## Sr2UMgO6 (space group Fm-3m)
TASK results
calculated Eg^dir: 2.679 eV

## LiCoC2O6 (space group R-3)
PET-OMat-S (machine-learned potential) results
remark: without LO-TO splitting
highest optical phonon frequency at Γ: 1388 cm⁻¹

## PbZrO3 (space group R-3c), +1.5% shear strain between [1-100] and [0001]
DFT-PBEsol results
harmonic mean of the directional hole effective masses: 0.725 m₀
median optical transition energy: 5.935 eV
total energy per atom referenced to zero strain: -0.127 meV/atom
shearing stress: 0.341 GPa

## AlS (space group P63/mmc)
rev-vdW-DF2 results
electron effective mass: 0.53 m₀

## Li2LaNi (space group Cmcm)
PET-OMat-S (machine-learned potential) results
remark: doubtful: it relaxed to a cell whose proportions differ from the given one's by over 8%
bulk modulus B: 34 GPa

## HfTa2TiO8 (space group P2/m), at 2.5 GPa
DFT-r2SCAN results
net spin moment: 0.2 Bohr magnetons per atom

## MgNa2SnS4 (space group I-4), on the lattice of MgNa2SnSe4
DFT-PBEsol results
elastic tensor component C13: 11.74 GPa
elastic tensor component C33: 13.68 GPa
elastic tensor component C44: 14.64 GPa
Voigt-Reuss-Hill Poisson ratio ν_VRH: 0.225
polycrystalline longitudinal elastic wave velocity vl: 3.478 km s⁻¹
S-wave velocity of the polycrystalline material: 2.071 km s⁻¹

## Zr2Co2Au (space group Immm)
vdW-DF-cx results
calculated band gap: 0.0 eV

## Ni (space group Pm-3n)
DFT-r2SCAN results
mean atomic volume: 11 Å³ per atom
measured: Ni (Fm-3m): volume = 10.94 Å³/atom (diffraction)

## Li2TlGaSe4 (space group Ama2)
DFT-PBEsol results
mean atomic volume: 25 Å³ per atom

## Sc2TiInO6 (space group R3)
MACE-MPA-0 (machine-learned potential) results
remark: without LO-TO splitting
highest optical phonon frequency at Γ: 540 cm⁻¹

## ScTe2 (space group Immm), +1.5% uniaxial strain along [010], other dimensions held
DFT-PBEsol results
remark: doubtful
total energy per atom referenced to zero strain: 2.383 meV/atom

## ScBi3Sb2S9 (space group P3m1)
HSE06+D3 results
calculated Eg^dir: 1.030 eV

## alpha′-CoFe, +1.6% uniaxial strain along [001]
DFT-PBEsol results
density: 8.658 g/cm^3
avg. NN distance rNN: 2.427 Å
smallest first-neighbour distance of cobalt: 2.427 Å
distance from cobalt to the furthest atom in its first coordination sphere: 2.427 Å
average Poisson strain: -0.620 %
measured: unstrained CoFe (wairauite, Pm-3m): density = 8.23 g/cm³ (calculated from X-ray cell)

## YbCl2 (space group P-3m1)
DD-RSH-CAM results
remark: 4f levels left out
calculated band gap: 8.1 eV

## BiAs5Se6Te3 (space group P3m1), on the lattice of BiSb5Se6Te3
r2SCAN+D3(BJ) results
calculated Eg^dir: 0.360 eV